We ran DFT (PBEsol) on KBaP (F-43m) and found that its strong-absorption onset (α = 10 μm⁻¹) is 2.038 eV, its reflectance (589 nm) is 31.48 %, its optical constant n at 589 nm is 3.457, its imaginary refractive index (589 nm) is 0.564 and its imaginary refractive index (193 nm) is 1.552. When La<sub>2</sub>S<sub>2</sub>Se (R-3m) is calculated with rev-vdW-DF2, the reciprocal of the direction-averaged inverse hole effective mass is 0.986 m_0, the arithmetic mean of the Voigt and Reuss shear moduli is 9.03 GPa, the Hill Young's modulus E<sub>H</sub> is 24.51 GPa, the elastic tensor component C<sub>11</sub> is 80.35 GPa and the elastic tensor component C<sub>12</sub> is 30.01 GPa. When post-perovskite MgSiO<sub>3</sub> (at 4.5 GPa) is calculated with LC-ωPBE, the theoretical minimum direct band gap is 13.46 eV and the median optical transition energy is 22.32 eV. Experiment gives MgSiO3 (enstatite, Pbca) at ambient pressure a band gap of 8.8 eV (300 K, normal-incidence specular reflectance). We ran DFT (PBEsol) on TaNbRh<sub>6</sub> (P4/mmm) (-1.5% biaxial strain in the (001) plane) and found that its electronic DOS in a window of about ±0.2 eV centered on the Fermi energy is 0.523 states/eV per atom, its strain-induced change in total energy is 10.30 meV atom⁻¹ and its mean in-plane stress σ<sub>∥</sub> (positive = tensile) is -7.667 GPa. When Sc<sub>2</sub>MnNi<sub>2</sub> (Immm) is calculated with BEEF-vdW (remark: not the ground state), the volume is 16.3 A^3/atom. When Ba<sub>2</sub>BiSbO<sub>2</sub>Te<sub>3</sub> (Cm) is calculated with DFT (PBEsol) (remark: doubtful), the effective mass of electrons is 0.24 m_0. We ran BLYP on Ir5Pd (P4/mmm) and found that its electronic DOS in a window of about ±0.2 eV centered on the Fermi energy is 1.240 states/eV per atom. When BaTiPb<sub>2</sub>O<sub>6</sub> (F-43m) is calculated with hybrid DFT (HSE06), the effective mass of electrons is 0.36 m_0. We ran DFT (PBEsol) on MgCoPt2B (P4/mmm) (remark: without LO-TO splitting) and found that its maximum zone-center phonon frequency (no LO-TO splitting) is 621 cm-1. When Ti<sub>4</sub>W<sub>5</sub> (I4/mmm) is calculated with MACE-MPA-0 (machine-learned potential), the volume is 16.3 A^3/atom. When Sr<sub>2</sub>Ir (I4/mcm) is calculated with DFT-LDA, the theoretical band gap E<sub>g</sub> is 0.00 eV. We ran LAK on MgZnO<sub>2</sub> (I-42d) and found that its reciprocal of the direction-averaged inverse hole effective mass is 1.238 m_0. We ran DFT (r2SCAN) on CrRh<sub>2</sub> (Pnma) and found that its electronic DOS in a window of about ±0.4 eV centered on the Fermi energy is 0.878 states/eV per atom, its arithmetic mean of the Voigt and Reuss shear moduli is 138.6 GPa, its Hill Young's modulus E<sub>H</sub> is 358.2 GPa, its ν<sub>H</sub> is 0.293, its longitudinal wave velocity of the polycrystalline aggregate is 6.541 km/s and its transverse sound velocity v<sub>t</sub> of the polycrystalline aggregate is 3.542 km/s. We ran PBE0 on Fe<sub>2</sub>P<sub>2</sub>O<sub>7</sub> (C2/m) (+1% uniaxial strain along [010]) (remark: doubtful: this method may have relaxed the cell to another structure than the given one) and found that its theoretical band gap E<sub>g</sub> is 1.98 eV. When Ga4SeS3 (P1) is calculated with rev-vdW-DF2, the theoretical band gap E<sub>g</sub> is 1.15 eV. We ran DFT (PBEsol) on Ga<sub>2</sub>GeTe<sub>4</sub> (I-4m2) and found that its volume is 26.4 A^3/atom. We ran DFT (PBEsol) on lonsdaleite Si (+1.5% shear strain between [0001] and [1-100]) and found that its strain-induced change in total energy is 0.663 meV atom⁻¹ and its shearing stress is 0.705 GPa. When Hf<sub>3</sub>PdCoNiAl<sub>3</sub> (P-6) is calculated with PET-OMat-S (machine-learned potential), the bulk modulus is 137 GPa. When Pb<sub>3</sub>CdSe<sub>4</sub> (Amm2) is calculated with r2SCAN+rVV10, the volume is 27.5 A^3/atom. We ran AM05 on AgMnO2 (P-1) and found that its largest atomic spin magnetic moment is 3.016 Bohr magnetons. When VIrSi (P-62m) is calculated with PBEsol+SOC, the net spin moment is 0.36 μ_B/atom. We ran DFT (PBEsol) on Pt<sub>2</sub>S<sub>2</sub>SeTe (P2<sub>1</sub>/m) and found that its formation energy from the elements is -0.38 eV per atom. When SrPtBr6 (R-3) is calculated with AM05, the Debye temperature derived from elastic moduli is 136.9 K. We ran SevenNet-l3i5 (machine-learned potential) on NaScO<sub>2</sub> (R-3m) and found that its volume is 14.5 A^3/atom. When it is measured, the volume is 11.77 Å³/atom (diffraction).